Simulation summary

When ScInC3N6 (R3c) is calculated with MACE-MPA-0 (machine-learned potential), the C44 is 25.04 GPa, the VRH Poisson's ratio is 0.334, the longitudinal wave speed cL in a polycrystal is 6.183 km/s, the transverse sound velocity vt of the polycrystalline aggregate is 3.087 km/s and the θD from the mean sound velocity is 425.6 K. When AgLiTaNbO6 (R3) is calculated with SevenNet-l3i5+D3(BJ) (machine-learned potential), the C44 is 10.19 GPa, the VRH Poisson's ratio is 0.372, the longitudinal wave speed cL in a polycrystal is 4.227 km/s, the transverse sound velocity vt of the polycrystalline aggregate is 1.911 km/s and the θD from the mean sound velocity is 277.9 K. When Ca3TiO5 (I4/mcm) is calculated with MACE-MPA-0 (machine-learned potential), the C44 is 28.55 GPa, the VRH Poisson's ratio is 0.309, the longitudinal wave speed cL in a polycrystal is 6.450 km/s, the transverse sound velocity vt of the polycrystalline aggregate is 3.393 km/s and the θD from the mean sound velocity is 472.6 K. We ran EAM (force field) on PdPt₂Ni₉ (No. 123) and found that its C44 is 100.6 GPa. When ordered AsSbSe₀.₅Te₂.₅ (No. 160) is calculated with SevenNet-0+D3(BJ) (machine-learned potential), the C44 is 11.40 GPa, the VRH Poisson's ratio is 0.404, the longitudinal wave speed cL in a polycrystal is 3.029 km/s, the transverse sound velocity vt of the polycrystalline aggregate is 1.216 km/s and the θD from the mean sound velocity is 134.5 K. In experiments on Ti (P63/mmc), the plasma energy is 2.52 eV (Drude fit by eye to infrared optical constants), the Poisson's ratio is 0.31 (polycrystal, 298 K, typical value, isotropic) and the longitudinal speed of sound is 6.05 km/s (iodide titanium crystal bar). In experiments on Ti (hcp, P63/mmc), the transverse speed of sound is 3.039 km/s (polycrystal, textured rolled and annealed plate). We ran DFT-PBEsol on face-centered cubic Ti and found that its C44 is 59.22 GPa, its intraband plasma frequency ωp (isotropic average) is 6.077 eV, its ρ0λ averaged over transport directions is 5.211 10⁻¹⁶ Ω m², its VRH Poisson's ratio is 0.353, its longitudinal wave speed cL in a polycrystal is 5.865 km/s and its transverse sound velocity vt of the polycrystalline aggregate is 2.796 km/s. When RhNiAl₂ (No. 123) is calculated with PET-OMat-S (machine-learned potential), the C44 is 111.0 GPa, the VRH Poisson's ratio is 0.313, the longitudinal wave speed cL in a polycrystal is 6.223 km/s, the transverse sound velocity vt of the polycrystalline aggregate is 3.245 km/s and the θD from the mean sound velocity is 461.9 K. When CdBe₄Se₅ (No. 119) is calculated with SevenNet-0+D3(BJ) (machine-learned potential), the C44 is 25.10 GPa, the VRH Poisson's ratio is 0.330, the longitudinal wave speed cL in a polycrystal is 4.595 km/s, the transverse sound velocity vt of the polycrystalline aggregate is 2.313 km/s and the θD from the mean sound velocity is 290.4 K. When InGaAlSb₃ (No. 156) is calculated with SevenNet-l3i5 (machine-learned potential), the C44 is 13.16 GPa. When Ga4Sb3Bi (P-4m2) is calculated with DFT-PBE (remark: doubtful), the C44 is 19.75 GPa, the VRH Poisson's ratio is 0.293, the longitudinal wave speed cL in a polycrystal is 3.486 km/s, the transverse sound velocity vt of the polycrystalline aggregate is 1.885 km/s and the θD from the mean sound velocity is 199.5 K. As measured, unstrained SnO2 (P42/mnm) has a Poisson's ratio of 0.29 (298 K). When fluorite-type SnO₂ (using the ZrO₂ cell parameters) is calculated with DFT (r2SCAN), the C44 is 12.88 GPa and the VRH Poisson's ratio is 0.370. When ordered Ta₀.₅Nb₀.₅VO₅ (No. 75) is calculated with PET-OMAD-S (machine-learned potential), the C44 is 37.08 GPa, the VRH Poisson's ratio is 0.267, the longitudinal wave speed cL in a polycrystal is 5.567 km/s, the transverse sound velocity vt of the polycrystalline aggregate is 3.141 km/s and the θD from the mean sound velocity is 439.6 K. We ran PET-OMAD-S (machine-learned potential) on TaZr2C2N (P3m1) and found that its C44 is 179.9 GPa, its VRH Poisson's ratio is 0.243, its longitudinal wave speed cL in a polycrystal is 6.884 km/s, its transverse sound velocity vt of the polycrystalline aggregate is 4.013 km/s and its θD from the mean sound velocity is 581.7 K. When Li₂VNbO₆ (No. 148) is calculated with MACE-MPA-0+D3(BJ) (machine-learned potential), the C44 is 95.24 GPa, the VRH Poisson's ratio is 0.247, the longitudinal wave speed cL in a polycrystal is 7.970 km/s, the transverse sound velocity vt of the polycrystalline aggregate is 4.619 km/s and the θD from the mean sound velocity is 705.7 K. When ordered GaP₀.₈Sb₀.₂ (No. 82) is calculated with MACE-MPA-0 (machine-learned potential), the C44 is 51.58 GPa, the VRH Poisson's ratio is 0.261, the calculated Vickers hardness (empirical relation) is 6.382 GPa, the longitudinal wave speed cL in a polycrystal is 5.450 km/s, the transverse sound velocity vt of the polycrystalline aggregate is 3.097 km/s and the θD from the mean sound velocity is 363.7 K. We ran SevenNet-l3i5 (machine-learned potential) on ScGaO₃ (No. 185) and found that its C44 is 104.0 GPa, its VRH Poisson's ratio is 0.308, its longitudinal wave speed cL in a polycrystal is 7.616 km/s, its transverse sound velocity vt of the polycrystalline aggregate is 4.009 km/s and its θD from the mean sound velocity is 596.0 K.